First-principles data

Formula  Space group  Case  Theory  Result  measured
AuGeAs2  I-42d  Ag incorporated on the Au sublattice (AgAu), 1/8 substitution  r2SCAN  unit-cell edge length a 5.853 Å; c-axis length 11.09 Å; ⟨d⟩ from the doped site to its 4 NNs 2.542 Å; relative change in volume per atom 0.116 %  -
CaMgSn  Pnma  -  r2SCAN  unit-cell edge length a 7.868 Å; b lattice parameter 4.697 Å; c-axis length 8.744 Å  a = 7.86, b = 4.66, c = 8.74 Å (on the paper's own axes)
LiBa2AgP2  P-6m2  -  HSE06  unit-cell edge length a 4.503 Å; c-axis length 8.809 Å; ρ_calc 4.845 g cm⁻³; mean nearest-neighbor separation 2.865 Å; shortest nearest-neighbor distance 2.600 Å  -
UFe2P2  I4/mmm  Zr substituting for U, 1 in 5  PBEsol  unit-cell edge length a 3.744 Å; c-axis length 9.190 Å; ⟨d⟩ from the doped site to its 16 NNs 2.918 Å; relative change in volume per atom -0.913 %  -
ordered MgIn0.75Al0.25  P4/mmm  -  r2SCAN  unit-cell edge length a 3.168 Å; c-axis length 17.28 Å; ρ_calc 4.487 g cm⁻³; mean nearest-neighbor separation 3.086 Å; Al–neighbour distance averaged over the 12 closest atoms 3.047 Å  -
stannite-type Cu2ZnGeTe4  -  As incorporated on the Cu sublattice (AsCu), 1/8 substitution  r2SCAN  unit-cell edge length a 6.110 Å; c-axis length 12.08 Å; ⟨d⟩ from the doped site to its 4 NNs 2.814 Å; relative change in volume per atom 3.590 %  -
dolomite-type SrMgC2O6  -  Ga incorporated on the C sublattice (GaC), 1/8 substitution  r2SCAN  unit-cell edge length a 4.967 Å; c-axis length 16.57 Å; ⟨d⟩ from the doped site to its 3 NNs 1.750 Å; relative change in volume per atom 2.944 %  -
A15 Ti3Ir  Pm-3n  Mo substituting for Ir, 1 in 8  r2SCAN  unit-cell edge length a 5.007 Å; ⟨d⟩ from the doped site to its 12 NNs 2.831 Å; relative change in volume per atom 0.664 %  -
MgScNiCu  F-43m  Zr incorporated on the Sc sublattice (ZrSc), 1/8 substitution  r2SCAN  unit-cell edge length a 6.262 Å; ⟨d⟩ from the doped site to its 8 NNs 2.694 Å; relative change in volume per atom 0.133 %  -
Ga2TeSe  P63mc  under +0.8% of biaxial strain in the (0001) plane  rev-vdW-DF2  unit-cell edge length a 3.987 Å; c-axis length 16.38 Å  -
ScFeCo2C  P4/mmm  -  r2SCAN  unit-cell edge length a 3.807 Å; c-axis length 3.796 Å  -
In3GaPSb3  R3m  Si incorporated on the P sublattice (SiP), 1/4 substitution  r2SCAN  unit-cell edge length a 4.430 Å; c-axis length 44.04 Å; ⟨d⟩ from the doped site to its 4 NNs 2.601 Å; relative change in volume per atom 0.020 %  -
K2CuAuCl2Br4  I4/mmm  -  HSE06  unit-cell edge length a 7.572 Å; c-axis length 10.74 Å; ρ_calc 3.932 g cm⁻³; mean nearest-neighbor separation 2.634 Å; K–neighbour distance averaged over the 12 closest atoms 3.807 Å  -
HfTiAuCu  P4mm  -  r2SCAN  unit-cell edge length a 3.302 Å; c-axis length 6.135 Å; ρ_calc 12.09 g cm⁻³; mean nearest-neighbor separation 2.745 Å; shortest nearest-neighbor distance 2.740 Å  -
Ag3Cu3P2S8  P1  Zn incorporated on the Cu sublattice (ZnCu) (site 2 of 3), 1/6 substitution  r2SCAN  unit-cell edge length a 6.406 Å; b lattice parameter 6.335 Å; c-axis length 7.698 Å; ⟨d⟩ from the doped site to its 4 NNs 2.347 Å; relative change in volume per atom 1.729 %  -
AgNCO  P2_1/m  -  rVV10  unit-cell edge length a 3.317 Å; b lattice parameter 6.418 Å; c-axis length 5.655 Å  a = 5.474, b = 6.378, c = 3.417 Å (neutron powder diffraction, on the paper's own axes)